LiBPbO$_4$ (I-4, no. 82) was studied in r²SCAN, where its directionally averaged hole effective mass (harmonic mean) equals 2.627 m_e. the lead cadmium selenide PbCd$_5$Se$_6$ (P3m1, no. 156) (+2.4% biaxial strain in the (0001) plane, other dimensions held) was studied in GGA-PBE, where its mean in-plane stress σ$_∥$ (positive = tensile) equals 1.991 GPa. Within DFT-LDA, molysite (FeCl$_3$) (R-3, no. 148) is found to have a maximum local spin moment of 3.632 μ_B. As measured, it has an ordered moment of 4.3 μB (for Fe, 4.2 K). TaNbTe4 (P-6m2) (-2% biaxial strain in the (0001) plane) was studied in rev-vdW-DF2, where its cell length a equals 3.589 Å, its c equals 14.01 Å, its volumetric mass density equals 8.332 g/cm^3, its mean nearest-neighbour distance equals 2.792 Å, its shortest Ta–neighbor distance in the first coordination shell equals 2.791 Å and its longest center-to-vertex distance in the Ta coordination polyhedron equals 2.791 Å. ordered YAl$_{2.5}$Ga$_{0.5}$N$_4$ (P4/mmm, no. 123) (on the lattice of Y2Sc5GaN8) was studied in PET-OMat-S (machine-learned potential), where its lowest ω$_{opt}$(Γ) (< 0 if imaginary) equals -262.2 cm-1. Within PET-MAD-S 1.6+D3(BJ) (machine-learned potential), BiSbSeTe$_2$ (R3m, no. 160) (+1.2% uniaxial strain along [0001]) is found to have a strain energy of 0.297 meV atom⁻¹ and a uniaxial tensile stress (negative in compression) of 0.213 GPa. ordered AlP$_{0.5}$As$_{0.5}$ (P3m1, no. 156) (+3% biaxial strain in the (0001) plane, other dimensions held) was studied in GFN1-xTB (tight binding), where its strain energy equals 18.49 meV atom⁻¹ and its mean in-plane stress σ$_∥$ (positive = tensile) equals 4.215 GPa. Within GGA-PBEsol, a sheet of ordered Sn$_{0.5}$Ge$_{0.5}$Bi$_2$Te$_4$ (+3.6% biaxial strain in its plane) is found to have a strain energy of 16.97 meV atom⁻¹ and an average in-plane stress (tensile positive) of 3.112 N/m. Within DFT-LDA, the Co-Pt-Ni compound Co$_2$PtNi (Cmmm, no. 65) is found to have an average DOS within approximately ±0.2 eV of the Fermi level of 1.223 states/eV per atom, a mean carrier speed at the Fermi energy of 2.983 10⁵ m/s, a spin polarisation near the Fermi level of -67.70 % and a maximum local spin moment of 1.688 μ_B. Within SevenNet-l3i5 (machine-learned potential), pyrochlore Bi$_2$Os$_2$O$_7$ (+1.5% biaxial strain in the (001) plane) is found to have an atomic volume of 13.1 Å³/atom. ordered SrZr$_{0.5}$Ti$_{0.5}$O$_3$ (Fm-3m, no. 225) was studied in MACE-MPA-0 (machine-learned potential) (remark: without LO-TO splitting), where its top zone-centre optical mode equals 814 cm-1. Mn$_3$SeO$_6$ (R3, no. 146) was studied in GGA-PBEsol, where its volumetric mass density equals 5.279 g/cm^3, its mean nearest-neighbour distance equals 1.914 Å, its cell length a equals 5.183 Å, its c equals 13.79 Å and its ⟨d$_{NN}$⟩ (Se site, 6-fold coordination) equals 2.048 Å. NbMoSe$_2$S$_2$ (P-6m2, no. 187) was studied in PBE+D3(BJ), where its total DOS at the Fermi energy equals 0.502 states/eV per atom. Within PBE+D3(BJ), ordered MoS$_{1.25}$Se$_{0.75}$ (Pm, no. 6) is found to have a heat of formation of -0.88 eV per atom. Within PET-OMat-S (machine-learned potential), ordered Sn$_{0.5}$Ge$_{0.5}$O$_2$ (Cmmm, no. 65) (-2% biaxial strain in the (001) plane) is found to have a strain energy of 8.696 meV atom⁻¹ and a mean in-plane stress σ$_∥$ (positive = tensile) of -6.412 GPa. La$_3$Fe$_5$GeO$_{14}$ (P3, no. 143) was studied in PBE+U, where its heat of formation equals -2.50 eV per atom. the molybdenum silver telluride Mo$_2$AgTe$_4$ (Fd-3m, no. 227) (on the lattice of Cr2AgTe4) was studied in GGA-PBE, where its theoretical bandgap equals 0.00 eV. ZrTi3O8 (C222) (+3% biaxial strain in the (010) plane, other dimensions held) was studied in HSE, where its theoretical smallest valence-to-conduction band gap at the same k-point equals 3.482 eV. the magnesium zinc selenide MgZn$_2$Se$_3$ (P3m1, no. 156) was studied in DFT-LDA, where its directionally averaged hole effective mass (harmonic mean) equals 0.269 m_e, its Voigt–Reuss–Hill shear modulus equals 23.68 GPa, its isotropic Young's modulus in the Voigt–Reuss–Hill (VRH) scheme equals 63.18 GPa, its elastic stiffness coefficient c$_{11}$ equals 102.4 GPa and its elastic stiffness coefficient c$_{12}$ equals 46.37 GPa. Within mBJ, the yttrium niobium oxide YNbO$_4$ (P-4m2, no. 115) is found to have a directionally averaged hole effective mass (harmonic mean) of 1.570 m_e. Within GGA-PBE, the Mn-Co-Au compound MnCo$_2$Au (Pmm2, no. 25) is found to have a heat of formation of 0.09 eV per atom. Within rev-vdW-DF2, ordered NbS$_{1.5}$Se$_{0.5}$ (P3m1, no. 156) is found to have an atomic volume of 20.1 Å³/atom. CaBrCl (P2/m, no. 10) (+1.2% biaxial strain in the (001) plane) was studied in GGA-PBEsol (remark: doubtful), where its directionally averaged hole effective mass (harmonic mean) equals 1.972 m_e. Within GGA-PBE, rock-salt CsCl (Fm-3m) is found to have an atomic volume of 44.2 Å³/atom. In the lab, CsCl (Fm-3m) shows a volume of 43.24 Å³/atom (diffraction). Within GGA-PBE, the lanthanum manganese germanide LaMnGe$_3$ (P6$_3$/mmc, no. 194) is found to have a heat of formation of -0.46 eV per atom. Within r²SCAN, the niobium phosphide NbP$_2$ (I4/mmm, no. 139) is found to have a Θ$_D$ (elastic) of 574.0 K. hcp Pd (P6$_3$/mmc, no. 194) (-1% biaxial strain in the (10-10) plane) was studied in PET-OMAD-S (machine-learned potential) (remark: without LO-TO splitting), where its top zone-centre optical mode equals 237 cm-1. Within PET-OMat-S (machine-learned potential), the yttrium gallium aluminum nitride YGa$_2$AlN$_4$ (Pm, no. 6) (-0.8% uniaxial strain along [100]) is found to have a strain energy of 0.478 meV atom⁻¹ and a uniaxial tensile stress (negative in compression) of -1.433 GPa. Within GGA-PBE, wurtzite BeTe (remark: doubtful) is found to have an elastic stiffness coefficient c$_{44}$ of 32.84 GPa, a VRH Poisson's ratio of 0.351, a longitudinal acoustic velocity (polycrystalline average) of 5.831 km s⁻¹, a polycrystalline transverse sound velocity of 2.790 km s⁻¹ and a Θ$_D$ (elastic) of 330.9 K. Al8BSi5 (R-3m) was studied in GGA-PBEsol, where its heat of formation equals 0.28 eV per atom. the gold chloride AuCl (P4$_2$/ncm, no. 138) was studied in optB88-vdW, where its elastic stiffness coefficient c$_{33}$ equals 23.17 GPa, its elastic stiffness coefficient c$_{44}$ equals 8.47 GPa and its VRH Poisson's ratio equals 0.349. Within MACE-MPA-0+D3(BJ) (machine-learned potential), ordered In$_{0.25}$Ga$_{0.75}$Te (P3m1, no. 156) (-2% uniaxial strain along [1-100]) is found to have an atomic volume of 30.1 Å³/atom.